Simulation summary

PBE0 run on Ni6V2O9 [No. 162] (remark: the magnetic order is undecided) finished: maximum local magnetic moment = 1.68 Bohr magnetons, saturation magnetization = 0.29 T, energy advantage of parallel spin alignment over the best alternative arrangement = -37 meV per magnetic atom
r2SCAN meta-GGA run on NiPt [No. 141] finished: maximum local magnetic moment = 0.91 Bohr magnetons, saturation magnetization = 0.56 T, magnitude of the spin polarization at the Fermi level = 68 %, energy advantage of parallel spin alignment over the best alternative arrangement = 74 meV per magnetic atom; vs lab value: Ni0.5Pt0.5 (alloy, Fm-3m): ordered moment = 0.28 μB (for Ni, magnetic diffuse neutron scattering); NiPt (disordered, Fm-3m): saturation moment per atom = 0.25 μB (disordered, vibrating sample magnetometer)